First-principles data

When Sn$_6$BaRb$_2$ in P-31m, no. 162 is calculated with r2SCAN, the theoretical density is 5.02 g cm⁻³, the atomisation energy per atom is 2.93 eV/atom and the DOS(E$_F$) is 0.505 per eV per atom.

When GaFe$_3$Mn$_6$ in I4$_1$md, no. 109 is calculated with r2SCAN, the E$_{hull}$ (compound itself excluded from the hull) is 70 meV atom⁻¹ and the DOS(E$_F$) is 0.54 per eV per atom.

When PbCdTi$_6$ in Amm2, no. 38 is calculated with r2SCAN, the V/N is 19 Å^3/atom.

We ran PBEsol on CuPtSc in Cmcm, no. 63 and found that its formation energy is -0.8 eV/atom.

We ran r2SCAN on LiCr2B3 in P63/mmc and found that its net magnetization is 0.0 μB/atom.

When Ca4Sb2Te in I-42d is calculated with diffusion Monte Carlo on cohesion (with LDA's fixed nodes), the diffusion Monte Carlo cohesive energy is 3.55 eV/atom.

In experiments on CePtIn (P-62m), the band gap is 0 eV (a metal, no gap). We ran PBE on CePtIn in Pnma and found that its theoretical E$_{gap}$ is 0.0 eV.

When MoGdBaO$_4$ in Cmcm, no. 63 is calculated with r2SCAN, the theoretical density is 7.42 g cm⁻³, the E$_{hull}$ (compound itself excluded from the hull) is 98 meV atom⁻¹ and the atomisation energy per atom is 6.15 eV/atom.

When lautite (CuAsS) in Pnma is calculated with HSEsol, the theoretical E$_{gap}$ is 0.5 eV.

We ran r2SCAN on Na$_2$GeIrO$_6$ in P2$_1$/c, no. 14 and found that its theoretical density is 6.60 g cm⁻³, its E$_{hull}$ (compound itself excluded from the hull) is 88 meV atom⁻¹ and its atomisation energy per atom is 4.39 eV/atom.

When InTl$_3$Cl$_6$ in R-3, no. 148 is calculated with HSEsol, the theoretical E$_{gap}$ is 4.0 eV.

In the lab, NiP2 (C2/c) shows a density of 4.576 g/cm³ (x-ray). We ran r2SCAN on monoclinic NiP$_2$ in C2/c, no. 15 and found that its theoretical density is 4.55 g cm⁻³, its E$_{hull}$ (compound itself excluded from the hull) is 20 meV atom⁻¹ and its atomisation energy per atom is 4.22 eV/atom.

When AgPt$_2$Pd in R-3m, no. 166 is calculated with r2SCAN, the theoretical density is 16.11 g cm⁻³, the E$_{hull}$ (compound itself excluded from the hull) is 17 meV atom⁻¹ and the DOS(E$_F$) is 0.90 per eV per atom.

When Ca$_2$BaP$_2$ in P-3m1, no. 164 is calculated with derived from diffusion Monte Carlo on cohesion (with LDA's fixed nodes, against r2SCAN+rVV10), the DMC lowering of the cohesive energy is 0.30 eV/atom.

We ran G0W0 with the Bethe-Salpeter equation (from r2SCAN) on trigonal NaMg2PCl2 in #164 and found that its lowest direct exciton energy (G0W0+BSE) is 4.04 eV and its theoretical excitonic binding energy entering the optical bandgap is 0.30 eV.

When Au2BeInAl in P63mc is calculated with r2SCAN, the formation energy is -0.2 eV/atom.

When CrRb$_3$S$_4$ in Cmc2$_1$, no. 36 is calculated with r2SCAN, the theoretical density is 2.91 g cm⁻³ and the atomisation energy per atom is 3.31 eV/atom.

When LiUOsO6 in P-31c is calculated with r2SCAN, the V/N is 12 Å^3/atom.

As measured, MoBr4 (phase not stated) has a cohesive energy of 2.94 eV per atom (heats of formation). When MoBr4 in P2/c is calculated with r2SCAN+rVV10, the theoretical density is 4.70 g cm⁻³, the atomisation energy per atom is 3.04 eV/atom and the DOS(E$_F$) is 0.119 per eV per atom.

We ran DD-RSH-CAM with spin-orbit coupling on HgNa$_4$As$_2$ in Immm, no. 71 and found that its theoretical E$_{gap}$ is 1.7 eV.

We ran r2SCAN on Co$_2$TcW$_2$Si in Cmcm, no. 63 and found that its net magnetization is 0.0 μB/atom.

In the lab, TiO (Fm-3m) shows a volume of 9.11 Å³/atom (diffraction). We ran PBE on TiO in Pm-3m, no. 221 and found that its V/N is 11 Å^3/atom.

When elpasolite LaLiCs$_2$Br$_6$ is calculated with r2SCAN, the V/N is 36 Å^3/atom.

When SrKSb in P6$_3$/mmc, no. 194 is calculated with PBE, the theoretical density is 3.83 g cm⁻³, the E$_{hull}$ (compound itself excluded from the hull) is -23 meV atom⁻¹ and the atomisation energy per atom is 2.51 eV/atom.

When PrOs4Si2 in P42/mnm is calculated with PBE (remark: 4f moments left out), the net magnetization is 0.0 μB/atom.

We ran PBE on MgCsAs in P4/nmm, no. 129 and found that its theoretical direct band gap is 1.13 eV.

When CdBaO$_2$ in Pnma, no. 62 is calculated with an optimally tuned hybrid with spin-orbit coupling, the theoretical E$_{gap}$ is 2.8 eV.

We ran r2SCAN on RhNi$_2$Ti in P4/mmm, no. 123 and found that its maximum atomic magnetic moment μ$_{max}$ is 0.42 Bohr magnetons, its net magnetization is 0.17 T, its abs(P(E$_F$)) is 58 % and its energy change from FM to the most stable non-FM ordering is 23 meV per magnetic atom.

Experiment gives LaOF (CaF2 type, Fm-3m) a density of 6 g/cm³ (X-ray density from lattice constants, X-ray diffraction). When LaOF in P4/nmm, no. 129 is calculated with r2SCAN, the theoretical density is 6.77 g cm⁻³, the E$_{hull}$ (compound itself excluded from the hull) is 113 meV atom⁻¹ and the atomisation energy per atom is 6.60 eV/atom.

When TaPrNaKO$_5$ in P4/nmm, no. 129 is calculated with r2SCAN+rVV10, the theoretical density is 5.68 g cm⁻³ and the E$_{hull}$ (compound itself excluded from the hull) is -17 meV atom⁻¹.

We ran r2SCAN on Be$_3$CaO$_4$ in Ama2, no. 40 and found that its G is 64.5 GPa and its Young's modulus is 168 GPa.

When Ga$_2$Gd$_4$O in I4/mmm, no. 139 is calculated with r2SCAN, the formation energy is -1.2 eV/atom.